Simulation summary

Sr2Fe2OSe2F2 (I4/mmm), at 8 GPa by PBEsol+SOC => N(E) within ~0.2 eV of E_F 0.567 states/eV per atom, largest on-site spin moment 3.152 μB, magnitude of the largest atomic orbital magnetic moment 0.044 μB
W2B3 (#44) by HSE06 hybrid DFT => N(E) within ~0.2 eV of E_F 0.213 states/eV per atom, G_VRH 254.9 GPa, isotropic Young's modulus in the Voigt–Reuss–Hill (VRH) scheme 616.6 GPa, Poisson's ratio ν_H in the Hill approximation 0.209, longitudinal wave speed c_L in a polycrystal 7.083 km s⁻¹, polycrystalline transverse sound velocity 4.295 km s⁻¹
Ga2CuAg (#139) by r2SCAN meta-GGA => N(E) within ~0.2 eV of E_F 0.309 states/eV per atom, ⟨v_F⟩ 11.05 10⁵ m/s, direction-averaged Drude plasma frequency 9.341 eV, ab-plane unscreened plasma frequency 9.652 eV, Drude plasma frequency for light polarized along c 8.686 eV, ⟨ρλ⟩ (orientational average) 7.324 10⁻¹⁶ Ω m²
GaNiPdTi (#216), on the lattice of TiPdNiAl by GGA-PBEsol => N(E) within ~0.2 eV of E_F 0.828 states/eV per atom, ⟨v_F⟩ 2.957 10⁵ m/s, largest on-site spin moment 0.000 μB
antiperovskite Co4N by vdW-DF-cx => N(E) within ~0.2 eV of E_F 1.390 states/eV per atom, degree of spin polarisation around E_F -78.48 %, largest on-site spin moment 1.864 μB; vs experiment: Co4N (Pm-3m): ordered moment = 1.75 μB (film, for Co, 17 K, polarised neutron reflectivity at 0.5 T)
Sc2TiC2 (C2/c) by r2SCAN meta-GGA => N(E) within ~0.2 eV of E_F 0.470 states/eV per atom
Cu4Si (#65) by r2SCAN+SOC => N(E) within ~0.2 eV of E_F 0.335 states/eV per atom
NaO3 (P21) by r2SCAN meta-GGA => N(E) within ~0.2 eV of E_F 1.143 states/eV per atom
Ga3PtY2 (#8) by HSE06 hybrid DFT => N(E) within ~0.2 eV of E_F 0.335 states/eV per atom
NiPtCo4 (#191), at 6 GPa by BLYP => N(E) within ~0.2 eV of E_F 1.144 states/eV per atom, degree of spin polarisation around E_F -78.05 %, largest on-site spin moment 1.718 μB
EuGe2-type BaSi2, +3.6% shear strain between [0001] and [1-100] by HSE06 hybrid DFT => N(E) within ~0.2 eV of E_F 0.204 states/eV per atom, ⟨v_F⟩ 6.234 10⁵ m/s, elastic strain energy 5.309 meV/atom, shear stress σ_s 1.835 GPa
GaCuMn (#194), +2.4% biaxial strain in the (11-20) plane by AM05 => N(E) within ~0.2 eV of E_F 0.689 states/eV per atom, degree of spin polarisation around E_F -44.04 %, largest on-site spin moment 3.258 μB
MoVC2 (#160), on the lattice of TiMoC2 by HSE12s => N(E) within ~0.2 eV of E_F 0.423 states/eV per atom, ⟨v_F⟩ 4.234 10⁵ m/s
BaAs3 (#12), +1.6% biaxial strain in the (001) plane, other dimensions held by GGA-PBEsol => N(E) within ~0.2 eV of E_F 0.111 states/eV per atom, elastic strain energy 4.009 meV/atom, average in-plane normal stress (+ tensile, − compressive) 1.485 GPa
V5Pt (Cmmm), on the lattice of V5Ni by HSE06 hybrid DFT => N(E) within ~0.2 eV of E_F 0.541 states/eV per atom
In4NAs3 (#38) by WC => N(E) within ~0.2 eV of E_F 0.169 states/eV per atom
AlGa2Ir3 (#123), +0.75% biaxial strain in the (001) plane by DFT-LDA (remark: doubtful: the average over energy may be far from the value at the Fermi level itself, and can even change the other way) => N(E) within ~0.2 eV of E_F 0.415 states/eV per atom
body-centered cubic K by optPBE-vdW => N(E) within ~0.2 eV of E_F 0.744 states/eV per atom, ⟨v_F⟩ 8.251 10⁵ m/s, direction-averaged Drude plasma frequency 4.224 eV, ⟨ρλ⟩ (orientational average) 21.83 10⁻¹⁶ Ω m²; vs experiment: plasma energy = 3.94 eV (from optical plasma edge, core polarisation neglected)
VFe (#221), -1% biaxial strain in the (001) plane by rSCAN (remark: doubtful) => N(E) within ~0.2 eV of E_F 0.929 states/eV per atom, ⟨v_F⟩ 3.641 10⁵ m/s, degree of spin polarisation around E_F 22.69 %, largest on-site spin moment 2.319 μB, elastic strain energy 1.749 meV/atom, average in-plane normal stress (+ tensile, − compressive) -2.024 GPa; vs experiment: unstrained VFe (CsCl type, ordered, Pm-3m): ordered moment = 1.14 μB (for Fe, approximate, derived from sublattice moments of 80% ordered sample)
TlAgSe2 (#166) by HSE06 hybrid DFT => N(E) within ~0.2 eV of E_F 0.400 states/eV per atom, ⟨v_F⟩ 5.070 10⁵ m/s
α-Ti (#194), -1.6% uniaxial strain along [1-100] by GGA-PBEsol => N(E) within ~0.2 eV of E_F 1.138 states/eV per atom, ⟨v_F⟩ 2.682 10⁵ m/s, direction-averaged Drude plasma frequency 3.939 eV, ⟨ρλ⟩ (orientational average) 11.32 10⁻¹⁶ Ω m², elastic strain energy 2.112 meV/atom, uniaxial stress (+ tensile, − compressive) -2.233 GPa; vs experiment: unstrained Ti (P63/mmc): plasma energy = 2.52 eV (Drude fit by eye to infrared optical constants)
AgZn2Nb (#123) by r2SCAN+SOC => N(E) within ~0.2 eV of E_F 0.364 states/eV per atom, ⟨v_F⟩ 6.301 10⁵ m/s
Pd2VTiSi4 (#123) by DFT-LDA => N(E) within ~0.2 eV of E_F 0.633 states/eV per atom
GeNb2SiSb2 (#115) by HSE06 hybrid DFT => N(E) within ~0.2 eV of E_F 0.155 states/eV per atom
Al2Zr2Zn (I4/mmm) by HSE06 hybrid DFT => N(E) within ~0.2 eV of E_F 0.577 states/eV per atom
Ga2Zn4ZrSc (#187) by r2SCAN+SOC => N(E) within ~0.2 eV of E_F 0.481 states/eV per atom
ZnTiSc2C (#123) by DFT-LDA => N(E) within ~0.2 eV of E_F 0.843 states/eV per atom
VAu (P4/nmm), on the lattice of TiAu by GGA-PBEsol => N(E) within ~0.2 eV of E_F 1.088 states/eV per atom, degree of spin polarisation around E_F 13.59 %, largest on-site spin moment 0.574 μB, direction-averaged Drude plasma frequency 3.833 eV, ab-plane unscreened plasma frequency 4.147 eV, Drude plasma frequency for light polarized along c 3.109 eV
NiTaSi4 (#166) by SCAN+rVV10 => N(E) within ~0.2 eV of E_F 0.408 states/eV per atom
Al2InBSb4 (#38) by LAK => N(E) within ~0.2 eV of E_F 0.027 states/eV per atom
MgSc2Ru (P4/mmm) by DFT-LDA => N(E) within ~0.2 eV of E_F 0.569 states/eV per atom, ⟨v_F⟩ 3.309 10⁵ m/s
NiPt2Zr (#123) by SCAN => N(E) within ~0.2 eV of E_F 0.236 states/eV per atom, ⟨v_F⟩ 3.038 10⁵ m/s